Q: What does LAK give for thio-LISICON Li4GeS4?
A: The length of lattice vector a is 14.085 Å, the cell parameter along the b axis is 7.775 Å and the lattice parameter c is 6.255 Å.
Experimentally, it has a = 14.034, b = 7.755, c = 6.15 Å (diffraction, on the paper's own axes).

Task: estimate the optB86b-vdW result for demicheleite-(I) (BiSI) (space group Pnma).
Answer: length of lattice vector a 8.518 Å, cell parameter along the b axis 4.166 Å and lattice parameter c 10.358 Å
Experimentally, BiSI (Pnma) has a = 8.513, b = 4.176, c = 10.262 Å (powder X-ray diffraction, on the paper's own axes).

Task: estimate the vdW-DF-cx result for chalcopyrite AgInS2 (space group I-42d).
Answer: volume 24.2 Å3/atom
In the lab, AgInS2 (I-42d) shows a volume of 24.16 Å³/atom (diffraction).

Q: What does HSEsol give for LaAuSb2 (space group P4/nmm, no. 129)?
A: The volume is 25.3 Å3/atom.
Experimentally, it has a volume of 25.66 Å³/atom (diffraction).

Q: What does r2SCAN+rVV10 give for K3SbS4 (space group Cmc21)?
A: The cohesive energy (Ec) is 3.31 eV per atom.

Task: estimate the r2SCAN+rVV10 with independent particles and HSE06's gap, where absorption reaches 1 per μm result for EuGa2Se4 (space group Fddd) (on the r2SCAN+rVV10 structure).
Answer: computed optical (excitonic) gap 2.19 eV

Task: estimate the vdW-DF2 result for sursassite (Mn2Al3Si3O11(OH)3).
Answer: isotropic shear modulus 69.6 GPa, isotropic modulus of elasticity E 175 GPa, ν_iso 0.260, C11 197 GPa, C12 77.4 GPa and C13 76.6 GPa

Task: estimate the r2SCAN0 result for KTaO3 (space group Pm-3m).
Answer: bulk modulus B 225 GPa
Experimentally, it has a bulk modulus of 235 GPa (cubic perovskite, adiabatic).

Task: estimate the SCAN result for barium hexaboride (space group Pm-3m, no. 221).
Answer: computed bandgap energy 0.00 eV

Task: estimate the BLYP result for Cs2MgGe3Se8 (space group P212121) (remark: it relaxed far from the starting structure).
Answer: volume 39.3 Å3/atom
Measurements on it find a volume of 30.95 Å³/atom (293 K, diffraction).

Q: What does r²SCAN give for Cr2AlC MAX phase (space group P63/mmc) (remark: in its own antiferromagnetic order)?
A: The magnetic moment per atom is 0.00 μB per atom.

Task: estimate the r²SCAN result for α-PbAlO(BO3).
Answer: length of lattice vector a 7.026 Å, cell parameter along the b axis 5.747 Å and lattice parameter c 8.044 Å
Experiment gives it a = 6.921, b = 5.713, c = 8.021 Å (diffraction, on the paper's own axes).

Task: estimate the RPBE result for La2MgTiO6 (space group P21/c).
Answer: ε_inf 5.14

Q: What does HSE06+D3 give for Sr5Nb4O15 (space group P-3c1, no. 165)?
A: The computed bandgap energy is 4.52 eV.
In the lab, it shows a band gap of 4.04 eV (powder, diffuse reflectance onset).

Q: What does r2SCAN+U give for yttrium manganite (space group P63cm, no. 185)?
A: The formation energy per atom is -3.05 eV per atom.

Task: estimate the vdW-DF2 result for alpha-SnSe (space group Pnma).
Answer: formation energy per atom -0.49 eV per atom
In the lab, it shows a formation enthalpy of -94.1 kJ/mol, or -0.488 eV/atom (298 K).

Q: What does r2SCAN+rVV10 give for chalcopyrite CuAlS2 (space group I-42d)?
A: The bulk modulus B is 92 GPa.
In experiments on it, the bulk modulus is 94 GPa (chalcopyrite).

Task: estimate the revPBE result for hP12-tungsten diboride (space group P63/mmc, no. 194).
Answer: isotropic shear modulus 219 GPa, isotropic modulus of elasticity E 532 GPa, ν_iso 0.218, C11 579 GPa, C12 144 GPa and C13 184 GPa

Task: estimate the r2SCAN+rVV10 result for γ-CuI (space group F-43m).
Answer: static relative permittivity 6.9
Experiment gives CuI (F-43m) a static permittivity of 6.5.

Task: estimate the optB88-vdW result for Ti3GeC2 (space group P63/mmc, no. 194).
Answer: isotropic shear modulus 128 GPa, isotropic modulus of elasticity E 310 GPa, ν_iso 0.210, C11 355 GPa, C12 93.9 GPa and C13 94.8 GPa
Measurements on it find a shear modulus of 142 GPa (300 K, ultrasonic pulse echo), a Young's modulus of 323 GPa (ceramic) and a Poisson's ratio of 0.196 (polycrystal, 298 K, resonant ultrasound spectroscopy).

Q: What does optB88-vdW give for B2 nickel monoaluminide (space group Pm-3m, no. 221)?
A: The volume is 12.0 Å3/atom.
In experiments on it, the volume is 11.96 Å³/atom (diffraction).

Q: What does r²SCAN give for La4Cu6MnS10 (space group P-1, no. 2)?
A: The formation energy per atom is -1.43 eV per atom.

Task: estimate the BEEF-vdW result for cubic perovskite barium iridate.
Answer: spin moment per Ir atom 0.00 μ_B

Task: estimate the revPBE result for half-Heusler ErPdBi.
Answer: isotropic shear modulus 35.6 GPa, isotropic modulus of elasticity E 92.4 GPa, ν_iso 0.296, C11 119 GPa, C12 54.1 GPa and C13 54.1 GPa
Experimentally, it has a Young's modulus of 110 GPa (half-Heusler, polycrystal, spark plasma sintered, PEM).